Computed values

Formula & Symmetry & lab value & Functional & Remark & Average volume per atom [Å^3/atom] \\
\hline
CuInTe2 & I-42d & volume 29.33 Å³/atom (diffraction) & PBEsol & - & 29.6 \\
Ga3AlPAs3 & Pmm2 & - & PBEsol & - & 22.1 \\
BaY2O3 & C2/m & - & optPBE-vdW & - & 16.2 \\
AgAu5Ga2 & I4/mmm & - & PET-MAD-S 1.6 (machine-learned potential) & doubtful: it relaxed to a cell whose proportions differ from the given one's by over 8% & 17.5 \\